DFT results

layered LiCoO2 (R-3m), at 10 GPa by GGA-PBEsol -> shear modulus (Hill average) 111.0 GPa, Young's modulus (Hill average) 281.9 GPa, elastic constant C11 427.6 GPa, elastic constant C12 147.1 GPa, elastic constant C13 116.3 GPa, elastic constant C33 274.6 GPa; vs lab value: LiCoO2 (R-3m) at ambient pressure: shear modulus = 80 GPa (pulse-echo ultrasound), Young's modulus = 198 GPa (pulse-echo ultrasound)
Nb4CN3 (P4/mmm) by PET-OMAD-S (machine-learned potential) -> shear modulus (Hill average) 150.2 GPa, Young's modulus (Hill average) 387.1 GPa, elastic constant C11 497.3 GPa, elastic constant C12 286.0 GPa, elastic constant C13 140.7 GPa, elastic constant C33 616.8 GPa
ordered Sc0.5Al0.5N (R-3m, No. 166) by GGA-PBEsol -> shear modulus (Hill average) 160.5 GPa, Young's modulus (Hill average) 391.5 GPa, elastic constant C11 476.3 GPa, elastic constant C12 127.1 GPa, elastic constant C13 94.69 GPa
AlBNP (R3m, No. 160), +4.5% shear strain between [1-100] and [0001] by PBE+D3(BJ) -> shear modulus (Hill average) 119.0 GPa, Young's modulus (Hill average) 290.0 GPa, energy relative to the unstrained cell 5.847 meV/atom, shear stress 3.592 GPa, Poisson's ratio (Hill average) 0.218
ordered Mg0.75Hg0.25Se (P-43m, No. 215) by PET-OMat-S+D3(BJ) (machine-learned potential) -> shear modulus (Hill average) 13.50 GPa, Young's modulus (Hill average) 37.12 GPa, elastic constant C11 59.50 GPa, elastic constant C12 44.50 GPa, elastic constant C44 20.00 GPa, Poisson's ratio (Hill average) 0.375
SnPbS2 (R-3m, No. 166) by PET-OMAD-S (machine-learned potential) -> shear modulus (Hill average) 25.76 GPa, Young's modulus (Hill average) 66.74 GPa, elastic constant C11 88.45 GPa, elastic constant C12 28.31 GPa, elastic constant C13 46.28 GPa, elastic constant C33 71.06 GPa
K2S (Fm-3m, No. 225) by GGA-PBEsol -> shear modulus (Hill average) 10.06 GPa, Young's modulus (Hill average) 25.86 GPa, elastic constant C11 36.16 GPa, elastic constant C12 12.11 GPa, elastic constant C44 8.92 GPa, highest zone-centre vibration of the computed cell 186.8 cm⁻¹
AlMoWTi (F-43m, No. 216) by SevenNet-l3i5 (machine-learned potential) -> shear modulus (Hill average) 43.11 GPa, Young's modulus (Hill average) 120.1 GPa, elastic constant C11 218.9 GPa, elastic constant C12 172.4 GPa, elastic constant C44 65.12 GPa, Poisson's ratio (Hill average) 0.393
GeSi3 (P3m1) by GGA-PBEsol -> shear modulus (Hill average) 58.63 GPa, Young's modulus (Hill average) 143.8 GPa, elastic constant C11 175.8 GPa, elastic constant C12 50.55 GPa, elastic constant C13 33.42 GPa
AlAu2Hf (Fm-3m, No. 225) by PET-OMAD-S (machine-learned potential) -> shear modulus (Hill average) 20.60 GPa, Young's modulus (Hill average) 59.01 GPa, elastic constant C11 158.7 GPa, elastic constant C12 138.7 GPa, elastic constant C44 33.27 GPa, Poisson's ratio (Hill average) 0.432
VTaN (P4/nmm, No. 129) by PET-OMAD-S (machine-learned potential) -> shear modulus (Hill average) 153.9 GPa, Young's modulus (Hill average) 387.7 GPa, elastic constant C11 473.8 GPa, elastic constant C12 235.3 GPa, elastic constant C13 140.6 GPa, elastic constant C33 452.8 GPa
B11 ZrAg (P4/nmm) by PET-OMAD-S (machine-learned potential) -> shear modulus (Hill average) 45.08 GPa, Young's modulus (Hill average) 119.0 GPa, elastic constant C11 137.7 GPa, elastic constant C12 106.0 GPa, elastic constant C13 86.92 GPa, elastic constant C33 155.3 GPa
tetragonal MgH2, +1% uniaxial strain along [110] by GGA-PBEsol -> shear modulus (Hill average) 32.58 GPa, Young's modulus (Hill average) 80.35 GPa, energy relative to the unstrained cell 0.256 meV/atom, Poisson's ratio (Hill average) 0.233, longitudinal speed of sound in a polycrystal 8.059 km/s
L12 In3Sc by GGA-PBEsol -> shear modulus (Hill average) 27.12 GPa, Young's modulus (Hill average) 71.52 GPa, elastic constant C11 103.5 GPa, elastic constant C12 46.94 GPa, elastic constant C44 26.37 GPa, Poisson's ratio (Hill average) 0.319
MgS (F-43m) by GGA-PBEsol -> shear modulus (Hill average) 18.20 GPa, Young's modulus (Hill average) 49.42 GPa, elastic constant C11 70.76 GPa, elastic constant C12 51.51 GPa, elastic constant C44 27.85 GPa
LaNi2Si2 (I4/mmm) by PET-OMAD-S (machine-learned potential) -> shear modulus (Hill average) 58.04 GPa, Young's modulus (Hill average) 149.6 GPa, elastic constant C11 205.2 GPa, elastic constant C12 74.71 GPa, elastic constant C13 89.69 GPa, elastic constant C33 150.6 GPa